Computed values

* brannerite-type zinc metavanadate, at 8 GPa: DFT (r2SCAN) lattice constant a 9.086 Å, lattice constant b 3.475 Å, lattice constant c 6.380 Å, density 4.737 g/cm³, mean distance to the nearest neighbour 1.738 Å, shortest distance from O to its first shell of neighbours 1.668 Å; vs lab value: ZnV2O6 (C2) at ambient pressure: density 4350 kg/m³; ZnV2O6 (monoclinic ambient phase, C2/m): a = 9.265, b = 3.524, c = 6.589 Å (300 K, powder XRD, on the paper's own axes)
* CrNi3Tl2Se4 [P-4m2], -1% strain applied along the [001] axis: DFT (PBE) lattice constant a 3.930 Å, lattice constant c 13.96 Å, density 7.336 g/cm³, mean distance to the nearest neighbour 2.580 Å, shortest distance from Cr to its first shell of neighbours 2.421 Å, longest distance from Cr to its first shell of neighbours 2.779 Å
* Ba2SrTi3O9 [Cmmm], (001) in-plane biaxial strain of +0.5%: DFT (PBEsol) lattice constant a 5.610 Å, lattice constant b 16.81 Å, lattice constant c 3.930 Å, density 5.825 g/cm³, mean distance to the nearest neighbour 2.133 Å, shortest distance from Sr to its first shell of neighbours 2.748 Å
* tetragonal SiS2 [I-42d], -0.75% biaxial strain in the (001) plane: DFT (LDA) lattice constant a 5.327 Å, lattice constant c 8.730 Å, density 2.472 g/cm³, mean distance to the nearest neighbour 2.132 Å, shortest distance from S to its first shell of neighbours 2.132 Å, longest distance from S to its first shell of neighbours 2.132 Å; vs lab value: unstrained SiS2 (I-42d): a = 5.42, c = 8.718 Å (X-ray diffraction); unstrained SiS2 (Ibam): density 2020 kg/m³ (298 K)